DFT results

HfNbO₈Si₂ (I-4m2) / MACE-MPA-0 (machine-learned potential) (remark: without LO-TO splitting) / highest zone-center phonon: 956 cm-1
GeSi2O6 (C2) / PET-OMat-S (machine-learned potential) (remark: without LO-TO splitting) / highest zone-center phonon: 1094 cm-1
Al₆CoCuMo (I4mm) / PET-OMat-S (machine-learned potential) (remark: without LO-TO splitting) / highest zone-center phonon: 339 cm-1
Si₅Sn (P3m1), +2.4% biaxial (0001) strain at constant perpendicular cell length / PET-OMAD-S (machine-learned potential) (remark: without LO-TO splitting) / highest zone-center phonon: 458 cm-1
Si₂TaV (Pmmm) / DFT (PBE) (remark: without LO-TO splitting) / highest zone-center phonon: 411 cm-1
PPbSY (P4/mmm) / MACE-MPA-0 (machine-learned potential) (remark: without LO-TO splitting) / highest zone-center phonon: 205 cm-1
anatase (O₂Ti) / rigid-ion Morse (force field) (remark: without LO-TO splitting) / highest zone-center phonon: 776 cm-1 [experiment: highest zone-centre phonon 639 cm⁻¹ (anatase, powder, Raman)]
RuSi (P2₁3), in the unit cell of CoSi / SevenNet-0 (machine-learned potential) (remark: without LO-TO splitting) / highest zone-center phonon: 515 cm-1
AuKS (Cmcm), uniaxial strain ∥ [001]: -1.6% / DFT (PBEsol) (remark: without LO-TO splitting) / highest zone-center phonon: 331 cm-1
Cs₂I₆PbSn (Pmc2₁) / PET-OMAD-S+D3(BJ) (machine-learned potential) (remark: without LO-TO splitting) / highest zone-center phonon: 135 cm-1
Al₂Mg (I4/mmm), under 4 GPa / DFT (PBEsol) (remark: without LO-TO splitting) / highest zone-center phonon: 281 cm-1
fluorite O₂Zr / PET-MAD-S 1.6 (machine-learned potential) (remark: without LO-TO splitting) / highest zone-center phonon: 577 cm-1 [experiment: O2Zr (monoclinic, P21/c): highest zone-centre phonon 757 cm⁻¹ (highest Raman-active mode, Raman spectroscopy)]